Computed values

crystal & space group & case & theory & remark & result & measured \\
\hline
cubic ScTiC & F$\bar{4}$3m & - & PBEsol & - & calculated E$_{g}$ 0.00 eV & - \\
Ca7NdAl4Ta4O24 (100) surface & P1 & - & r2SCAN+U & may be polar & E$_{surf}$ 1.34 J/m^2 & - \\
ScMo26 & Im-3m & - & r2SCAN & - & shear modulus μ 121 GPa; modulus of elasticity in tension 314 GPa & - \\
IrCu2Zn & P4/mmm & (221) surface & r2SCAN & - & E$_{surf}$ 1.96 J/m^2 & - \\
Ti2CuAu & P4/nmm & (001) surface, slab: large & r2SCAN & - & fluorine adsorption energy calculated with the r²SCAN functional -0.57 eV & - \\
orthorhombic CaO$_{3}$ & Aea2 & - & the study of doping limits (r2SCAN, against HSE06's band edges) & - & p-type doping limit relative to the valence band maximum -0.75 eV & - \\
rhombohedral silver chromium diselenide (AgCrSe$_{2}$) & R3m & - & r2SCAN+rVV10 & - & bulk modulus K 75 GPa & bulk modulus 57.8 GPa (roughly, at room temperature, from ultrasonic speeds of sound) \\
monoclinic Li$_{4}$Sn & C2/m & - & r2SCAN+rVV10 & - & magnetization M 0.00 μB/atom & - \\
rhombohedral Co$_{3}$Pd & R$\bar{3}$m & - & r2SCAN & - & bulk modulus K 198 GPa & - \\
rhombohedral CsSc$_{16}$Hf$_{6}$Te$_{36}$ & R3 & - & r2SCAN+rVV10 & - & calculated E$_{g}$ 0.00 eV & - \\
Mg2CdBe2Te5 & P21 & - & r2SCAN+rVV10 & - & cell volume per atom 28.7 Å3/atom & - \\
tetragonal CaNi$_{2}$Ga$_{2}$ & I4/mmm & - & r2SCAN & the magnetic order is undecided & maximum local magnetic moment 0.22 Bohr magnetons; saturation magnetization 0.00 T; absolute value of the spin polarization at E$_{F}$ 0.00 %; ferromagnetic stabilization energy relative to the lowest competing magnetic order -1 meV per magnetic atom & - \\
rhombohedral BaMg$_{2}$Bi$_{2}$ & R$\bar{3}$m & - & HSE06+D3 & - & calculated E$_{g}$ 0.00 eV & - \\
TcPd & P-6m2 & - & r2SCAN & - & mass density 11.80 g/cm^3; cohesive energy per atom 5.06 eV/atom; DOS at E$_{F}$ 1.095 per eV per atom & - \\
cubic FeCo$_{2}$Be & Fm$\bar{3}$m & - & r2SCAN & - & cell volume per atom 10.1 Å3/atom & - \\
tetragonal TlY(C$_{2}$O$_{4}$)$_{2}$·4H$_{2}$O & I4$_{1}$/a & - & r2SCAN & - & cell volume per atom 11.5 Å3/atom & - \\
hexagonal boron nitride & - & - & r2SCAN+rVV10 & - & formation energy from the elements -1.41 eV/atom & formation enthalpy -60.7 kcal/mol (hexagonal, 298 K, combustion calorimetry) \\
trigonal Ra$_{2}$OsO$_{6}$ & P$\bar{3}$m1 & - & r2SCAN & - & formation energy from the elements -2.06 eV/atom & - \\
η2-CuAl(51$\bar{1}$) surface & C2/m & - & r2SCAN & - & workfunction 4.67 eV & - \\
monoclinic GdAl$_{23}$ZrSi$_{5}$O$_{48}$ & Pm & - & HSE06 & - & calculated E$_{g}$ 5.14 eV & - \\
calcite calcium carbonate & - & - & HSE06 & - & calculated E$_{g}$ 7.16 eV & - \\
rhombohedral CuW$_{2}$O$_{6}$ & R32 & - & r2SCAN & - & bulk modulus K 184 GPa & - \\
monoclinic NaAgSc$_{2}$O$_{4}$ & P2/m & - & HSE06 & - & calculated direct band gap 4.57 eV & - \\
orthorhombic YCo$_{2}$Al & Pmma & - & r2SCAN & - & bulk modulus K 97 GPa & - \\
monoclinic Cs$_{4}$CdAs$_{14}$ & C2 & - & r2SCAN+rVV10 & - & formation energy from the elements -0.33 eV/atom & - \\
orthorhombic Ni$_{5}$Al$_{6}$ & Immm & - & r2SCAN & - & cell volume per atom 12.5 Å3/atom & - \\
monoclinic Zr$_{24}$RuW$_{7}$N$_{48}$ & Cm & - & r2SCAN & the magnetic order is undecided & maximum local magnetic moment 0.83 Bohr magnetons; saturation magnetization 0.02 T; ferromagnetic stabilization energy relative to the lowest competing magnetic order 0.0 meV per magnetic atom & - \\
cubic LaPd$_{3}$S$_{4}$(211) surface & Pm$\bar{3}$n & - & RPBE & - & RPBE ΔE$_{ads}$(*O) 0.81 eV; ΔE_CO* (RPBE) -0.78 eV; ΔE_O* − ΔE_CO* from RPBE 1.59 eV & - \\
rhombohedral HfGeSe$_{3}$(01$\bar{1}$5) surface & R$\bar{3}$ & - & r2SCAN+rVV10 & - & E$_{surf}$ 0.40 J/m^2 & - \\
orthorhombic MgB$_{2}$C$_{2}$ & Pbcm & - & r2SCAN & - & mass density 2.46 g/cm^3; E$_{compound}$ − E$_{competing}$ phases 22 meV atom⁻¹; cohesive energy per atom 6.06 eV/atom & - \\
orthorhombic InGa$_{3}$Sb$_{3}$As(100) surface & Pmn2$_{1}$ & - & r2SCAN & - & E$_{surf}$ 0.45 J/m^2 & - \\
rhombohedral La$_{6}$YBiO$_{12}$ & R$\bar{3}$ & - & HSE06 & - & calculated E$_{g}$ 4.15 eV & - \\